Calculated properties

hexagonal Li2O2(0001), terminated by a half-occupied layer of Li over O, from the bulk band edges
functional: HSE06
ionization potential (IP): 4.1 eV

La2SiO5(0 0 1) [C2/c], terminated by La over O, from the bulk band edges
functional: HSE06
ionization potential (IP): 5.7 eV

Mg2InTaO6 [R3], (11-20) surface, ending in 2 O over O, from the bulk band edges
functional: r2SCAN
ionization potential (IP): 7.7 eV

anti-Ruddlesden-Popper Sr4P2O(1 0 1) [I4/mmm], terminated by SrO over Sr, from the bulk band edges
functional: HSE06
ionization potential (IP): 2.6 eV

Fe2O2(TeO3) [P21/c], (100) surface, ending in O over Te, from the bulk band edges
functional: HSE06
ionization potential (IP): 6.9 eV

Cr4GeS8 [F-43m], (110) surface, ending in S (out of CrS2) over CrS (out of CrS2) and Cr2GeS4, from the bulk band edges
functional: r2SCAN
ionization potential (IP): 5.8 eV

Cd3ZnS4(1 1 0) [P-43m], terminated by S over 2 Cd, from the bulk band edges
functional: HSE06
ionization potential (IP): 6.6 eV

InGeTe3 [P-31m], (10-13) surface, ending in Te over Te, half a plane of Ge, Te, In, Te and Te, from the bulk band edges
functional: r2SCAN+rVV10
ionization potential (IP): 5.4 eV

ZrS(0 0 1) [I4_1md], terminated by Zr over S, from the bulk band edges
functional: HSE06
ionization potential (IP): 4.6 eV

half-Heusler ScNiBi(1 1 1), terminated by Sc over Ni, from the bulk band edges
functional: HSE06
ionization potential (IP): 3.4 eV

KDy(SO4)2·H2O(0 1 0) [P2_1/c], terminated by OH over OH and O, from the bulk band edges
functional: HSE06
remark: 4f levels left out
ionization potential (IP): 8.8 eV

PbZrO3(0001) [R-3], terminated by Pb over 3 O, from the bulk band edges
functional: HSE06
ionization potential (IP): 5.1 eV

SrTiO3(1 0 0) [P4mm], terminated by SrO over TiO2, from the bulk band edges
functional: HSE06
ionization potential (IP): 4.3 eV
expt.: SrTiO3 (cubic perovskite, Pm-3m): ionisation energy = 7.5 eV ((001) face, photoelectron spectroscopy)

cubic In2O3(1 1 1), terminated by 3 O over 3 O and 3 O, from the bulk band edges
functional: r2SCAN
ionization potential (IP): 6.9 eV
expt.: In2O3 (Ia-3): ionisation energy = 8.15 eV

SmMg2H7(1 0 1) [P4_12_12], terminated by a half-occupied layer of H over MgH2 (out of Mg2H3), Mg2H2 (out of Mg2H3) and Mg, from the bulk band edges
functional: r2SCAN
remark: 4f levels left out
ionization potential (IP): 4.9 eV

CuNb3O8(1 0 -1) [P2_1/c], terminated by 4 O over Nb, from the bulk band edges
functional: HSE06
ionization potential (IP): 6.2 eV

SbO(SO4) [P-1], (0 1 0) surface, terminated by O over S and O, from the bulk band edges
functional: HSE06
ionization potential (IP): 8.6 eV

SrSnO3 [Imma], (101) surface, ending in O over Sn2O2, from the bulk band edges
functional: HSE06
ionization potential (IP): 6.7 eV
expt.: SrSnO3 (Pnma): ionisation energy = 7.923 eV (film, 11 nm, in situ UPS)

Nd3CuSnS7(11-20) [P6_3], terminated by a half-occupied layer of Cu2Sn2S2 over 2 S, from the bulk band edges
functional: r2SCAN
remark: 4f levels left out
ionization potential (IP): 5.7 eV

SrCa(O2)2 [C2/m], (001) surface, ending in O over Ca, from the bulk band edges
functional: HSE06
ionization potential (IP): 5.0 eV

pseudobrookite-type MgTi2O5(0 0 1), terminated by MgO over O, from the bulk band edges
functional: r2SCAN
ionization potential (IP): 5.6 eV

AlPSe3S [P1], (1-11) surface, ending in half a plane of Se over S, from the bulk band edges
functional: HSE06
ionization potential (IP): 7.3 eV

SiAsSe3(10-17) [R-3], terminated by Se over Se (out of SiSe), Si (out of SiSe), Se, As and Se, from the bulk band edges
functional: HSE06
ionization potential (IP): 5.6 eV

Mg3MnO2(BO3)2 [C2/m], (111) surface, ending in O over half a plane of Mg2B2, O, O, O and MgMn, from the bulk band edges
functional: HSE06
ionization potential (IP): 7.8 eV

FeSO4 [Pnma], (110) surface, ending in O over O, from the bulk band edges
functional: HSE06
ionization potential (IP): 7.4 eV

AlCr5Se8(1 1 1) [F-43m], terminated by a half-occupied layer of Cr over Cr and 4 Se, from the bulk band edges
functional: HSE06
ionization potential (IP): 5.2 eV

InMoO4(1 0 0) [Cmmm], terminated by O over InMoO2, from the bulk band edges
functional: r2SCAN+U
ionization potential (IP): 6.9 eV

SrAlSiH(11-20) [P3m1], terminated by SrAlSiH over SrAlSiH, from the bulk band edges
functional: HSE06
ionization potential (IP): 4.3 eV

SrCaYRuO6(0 1 1) [Pc], terminated by a half-occupied layer of Y over O, from the bulk band edges
functional: r2SCAN
ionization potential (IP): 3.0 eV

orthorhombic Sb2S3(2 0 1), terminated by S over 2 Sb, from the bulk band edges
functional: r2SCAN+rVV10
ionization potential (IP): 5.6 eV

orthorhombic BaNb2O6(1 1 0) [C222_1], terminated by NbO2 over BaNbO3, from the bulk band edges
functional: r2SCAN
ionization potential (IP): 8.2 eV

CuGaTeSe(1 1 -1) [Cc], terminated by Te over Ga, from the bulk band edges
functional: HSE06
ionization potential (IP): 5.2 eV